Within MACE-MPA-0 (machine-learned potential), rhombohedral niobium indium carbide (R-3m) is found to have a volume of 16.4 Å³/atom.
Within revTPSS, rhombohedral IPb₂Sb (R-3m) is found to have a volume of 35.6 Å³/atom.
Within HSE06, Cu3AsS4 (I-42m) (+2% uniaxial strain along [100]) is found to have a volume of 18.6 Å³/atom. In experiments on unstrained Cu3AsS4 (Pmn21), the volume is 18.37 Å³/atom (diffraction).
Ba4Au (Pm-3m) was studied in SevenNet-0 (machine-learned potential), where its volume equals 55.9 Å³/atom.
Within PET-OMAD-S (machine-learned potential), rhombohedral ordered HgS₀.₄Se₀.₆ (R3m) is found to have a volume of 27.4 Å³/atom.
Within MS-B86bl, tetragonal AlMg₄Sn (P4/mmm) is found to have a volume of 25.6 Å³/atom.
tetragonal AsBiGa₂ (I-42d) was studied in HSE06, where its volume equals 27.1 Å³/atom.
hexagonal Al₆LuY (P-6m2) was studied in r2SCAN, where its volume equals 19.0 Å³/atom.
MgZnSSe (Pmm2) was studied in PBEsol, where its volume equals 22.5 Å³/atom.
Within r2SCAN+D3(BJ), hexagonal S₄WZr (P-6m2) is found to have a volume of 19.8 Å³/atom.
Within r2SCAN, monoclinic Pb₄S₃Se₃Zn₂ (C2/m) is found to have a volume of 26.5 Å³/atom.
tetragonal AuIn₃P₄ (I-42m) was studied in PBEsol, where its volume equals 24.2 Å³/atom.